DFT results

Compound & Symmetry & Case & Functional & Remark & Result & measured \\
\hline
HgPb$_3$Se$_4$ & P-43m & - & PET-OMAD-S (machine-learned potential) & doubtful: the cell and its end members may not have kept one structure & energy of mixing ΔE$_{mix}$ (reference states: HgSe and PbSe, both in space group F-43m) 13.28 meV/atom & - \\
MgPtAs & F-43m & - & N12 & - & bulk modulus K 106 GPa & - \\
ZrAs$_2$O$_6$F$_2$ & P-3m1 & at 6 GPa & HSE06+D3 & - & calculated electronic band gap 5.68 eV & - \\
B$_3$AlP$_3$Sb & Cm & - & HSE06 & without LO-TO splitting & ω$_{max}$(Γ) 762 1/cm & - \\
Ag$_4$O$_3$ & I4$_1$/amd & - & PBEsol & - & E$_f$ -0.07 eV atom⁻¹ & - \\
NiCu4 & I4/m & - & r²SCAN+rVV10 & - & D(E) averaged from about 0.2 eV below to about 0.2 eV above E$_F$ 0.404 states/eV per atom & - \\
Ca$_2$La$_4$Pb$_2$ON & I4/mmm & on the lattice of Ca2La4Sn2ON & r2SCAN & without LO-TO splitting & ω$_{max}$(Γ) 339 1/cm & - \\
C15 LaIr$_2$ & - & - & optB88-vdW & - & volume per atom 19.4 Å³ per atom & volume = 18.92 Å³/atom (diffraction) \\
Si$_2$CSn & Fmm2 & +3.6% biaxial strain in the (001) plane, other dimensions held & r2SCAN & - & nearest-neighbor distance averaged over all atoms 2.034 Å; shortest Si–neighbor distance in the first coordination shell 1.950 Å; maximum distance from Si to its first-shell neighbors 1.950 Å & - \\
lithium hydrogen selenide & P-1 & on the lattice of InHSe & HSE06+D3(BJ) & without LO-TO splitting & ω$_{max}$(Γ) 4352 1/cm & - \\
NaY$_2$AgSe$_4$ & P2/m & -3% uniaxial strain along [010], other dimensions held & PBEsol & - & strain energy 7.584 meV/atom; uniaxial normal stress (compression negative) -3.514 GPa & - \\
Na$_2$TaBiO$_6$ & R3 & +0.8% biaxial strain in the (10-10) plane & PBEsol & - & lowest Γ-point phonon frequency excluding acoustic modes (imaginary reported as negative) 53.72 1/cm; average ε$_∞$ 6.070; isotropically averaged refractive index n(λ → ∞) 2.464 & - \\
GeSi3 & R-3 & +1% biaxial strain in the (0001) plane & GFN1-xTB (tight binding) & - & volume per atom 21.1 Å³ per atom & - \\
W$_3$VCN & Imm2 & -1.5% biaxial strain in the (010) plane & r2SCAN & - & unit-cell parameter a 4.152 Å; lattice parameter b 4.277 Å; c-axis length 7.750 Å; density ρ 15.16 g/cm³; nearest-neighbor distance averaged over all atoms 2.049 Å; shortest C–neighbor distance in the first coordination shell 2.060 Å & - \\
Rb$_2$MoOBr$_5$ & I4mm & on the lattice of Cs2MoOBr5 & HSE06 & - & calculated electronic band gap 2.50 eV & - \\
Pd$_7$In & I4/mmm & - & vdW-DF-C09 & - & calculated electronic band gap 0.00 eV & - \\